Computed values

Q: What does r2SCAN give for Mn3FeNi2 (space group P4/mmm) (-1.5% biaxial strain in the (110) plane)?
A: The mean atomic volume is 12 Å3/atom.

Task: estimate the r2SCAN+rVV10 result for In3Cr2NbHf6 (space group #65).
Answer: mean atomic volume 19 Å3/atom

Q: What does AM05 give for AgPd2B (space group #160)?
A: The mean atomic volume is 14 Å3/atom.

Q: What does GFN1-xTB (tight binding) give for B2NP (space group Pmc21) (+3.6% biaxial strain in the (001) plane)?
A: The mean atomic volume is 9 Å3/atom.

Q: What does HSE06 give for LaPdAsF (space group P4/nmm)?
A: The mean atomic volume is 18 Å3/atom.

Q: What does PBEsol give for Ga3AlSiO8 (space group #8)?
A: The mean atomic volume is 10 Å3/atom.

Task: estimate the r2SCAN result for Al5As4Sb (space group #160).
Answer: mean atomic volume 24 Å3/atom

Experiment gives unstrained SrCl2 (Fm-3m) a volume of 28.23 Å³/atom (diffraction).
Task: estimate the PBEsol+D3(BJ) result for fluorite-type SrCl2 (space group Fm-3m) (-1.6% uniaxial strain along [110]).
Answer: mean atomic volume 27 Å3/atom

Measurements on unstrained Mn2As (P4/nmm) find a volume of 14.86 Å³/atom (diffraction).
Q: What does HSE06 give for Mn2As (space group #129) (+2% uniaxial strain parallel to [100])?
A: The mean atomic volume is 18 Å3/atom.

Task: estimate the r2SCAN+D4 result for Hg3ZnTe4 (space group #160).
Answer: mean atomic volume 33 Å3/atom

Task: estimate the r2SCAN+rVV10 result for Ta5Fe (space group P4/mmm) (-1.2% biaxial strain in the (100) plane).
Answer: mean atomic volume 17 Å3/atom

Q: What does HSEsol give for Pd5CuTi2 (space group #139) (-1.2% (001) biaxial strain)?
A: The mean atomic volume is 14 Å3/atom.

Q: What does MACE-MPA-0 (machine-learned potential) give for Al2GaY3N6 (space group #156)?
A: The mean atomic volume is 15 Å3/atom.

Task: estimate the r2SCAN result for BiCu2Tl (space group #59).
Answer: mean atomic volume 21 Å3/atom

Task: estimate the MACE-MPA-0 (machine-learned potential) result for GaInZnTe3S (space group #1).
Answer: mean atomic volume 31 Å3/atom

Task: estimate the MS1 result for Cu5AgRu2 (space group #123).
Answer: mean atomic volume 13 Å3/atom

Task: estimate the HSE06 result for HgSrBaSb2 (space group #36).
Answer: mean atomic volume 35 Å3/atom

Q: What does HSEsol give for Al3Ga2InSb6 (space group #156) (P = 3 GPa)?
A: The mean atomic volume is 28 Å3/atom.

Task: estimate the PET-OMat-S (machine-learned potential) result for ScLuB2O6 (space group #148).
Answer: mean atomic volume 11 Å3/atom

Q: What does AM05 give for Ni3Si (space group #194)?
A: The mean atomic volume is 10 Å3/atom.

Task: estimate the PBEsol result for RbP3 (space group #140).
Answer: mean atomic volume 32 Å3/atom

Q: What does optB86b-vdW give for Al2Mg2Sr (space group #139)?
A: The mean atomic volume is 25 Å3/atom.

Q: What does PBEsol give for Sr2PdAl2Ga (space group P-6m2)?
A: The mean atomic volume is 25 Å3/atom.

Q: What does LDA give for PdAuIn2 (space group Fm-3m)?
A: The mean atomic volume is 18 Å3/atom.